Computed values

bismuthinite (Bi2S3) [Pnma], -2% uniaxial strain along [001]
functional: M06
theoretical lowest direct band-gap energy E_dir: 2.783 eV
observed: Bi2S3 (Pnma): smallest direct gap = 1.7 eV (electrodeposited film)

Ca3Au2Zn2Sb4 [P-3m1]
functional: DFT (r2SCAN)
average volume per atom: 25.8 A^3/atom

2H-gallium(II) sulfide, 4 GPa
functional: DFT (r2SCAN)
theoretical lowest direct band-gap energy E_dir: 2.240 eV
observed: GaS (P63/mmc) at ambient pressure: smallest direct gap = 2.79 eV (powder, diffuse reflectance)

monoclinic Cu₄Al₂InBS₈ [C2, #5], (001) biaxial strain, ε = +0.5%
functional: SCAN
theoretical energy gap: 1.72 eV

hexagonal GST [P3̄m1, #164], applied [11̄00]–[0001] shear of +3%
functional: rev-vdW-DF2
remark: doubtful: the k-mesh, or the interpolation on it, may be too coarse
DOS near E_F (about ±0.2 eV): 0.117 states/eV per atom

rhombohedral Ti₄SiC₂N₃ [R3m, #160]
functional: PET-OMat-S (machine-learned potential)
average volume per atom: 9.6 A^3/atom

monoclinic Pb₄HgTe₅ [C2/m, #12]
functional: DFT (r2SCAN)
average volume per atom: 33.7 A^3/atom

tetragonal Sc₂MnPt₉ [I4/mmm, #139], ordered, space group I4/mmm, 67% unlike pairs
functional: PBEsol+DMFT
remark: not the ground state
max. long-lived d moment (PM state): 3.915 μB
largest unscreened (instantaneous) d-shell local moment: 4.012 μB